WSnO5 [#31]; CHGNet 0.3.0 (machine-learned potential); atomic volume: 14.6 A^3/atom
In2O [Pn-3m]; PET-OMat-S (machine-learned potential); atomic volume: 22.8 A^3/atom
hcp Cu [P63/mmc], +1% biaxial strain in the (0001) plane; DFT-LDA; atomic volume: 11.1 A^3/atom [expt.: unstrained Cu (Fm-3m): volume = 11.50 Å³/atom (diffraction)]
V6AlSb [Pm-3]; PET-OMat-S (machine-learned potential); atomic volume: 14.6 A^3/atom
GeSi2O6 [#21]; SevenNet-l3i5+D3(BJ) (machine-learned potential); atomic volume: 14.7 A^3/atom
GaAuPAs [#25]; PET-OMat-S (machine-learned potential); atomic volume: 22.6 A^3/atom
WTiO5 [#107], at 10 GPa; PET-OMat-S (machine-learned potential); atomic volume: 16.5 A^3/atom
Ti3ZrO8 [#21], -1.5% biaxial strain in the (010) plane; GFN1-xTB (tight binding); atomic volume: 10.8 A^3/atom
ZnSn2CaO4 [#99]; rev-vdW-DF2; atomic volume: 15.2 A^3/atom
CrS2BiO8 [#39]; PBE+U; atomic volume: 14.0 A^3/atom
GeSnO4 [#14]; MACE-MPA-0 (machine-learned potential); atomic volume: 11.1 A^3/atom
SnGe [#13]; GFN1-xTB (tight binding); atomic volume: 20.3 A^3/atom
MnNa4N2S [#123], at 4.5 GPa; GGA-PBEsol; atomic volume: 14.1 A^3/atom
CaHfSb2S2 [P4mm]; GGA-PBE; atomic volume: 23.5 A^3/atom
GdRu2 [Fd-3m], +2.4% biaxial strain in the (001) plane; PET-OMat-S (machine-learned potential); atomic volume: 18.2 A^3/atom
Cr2CaBaO6 [#123], -1% biaxial strain in the (001) plane; GGA-PBEsol (remark: not the ground state); atomic volume: 11.0 A^3/atom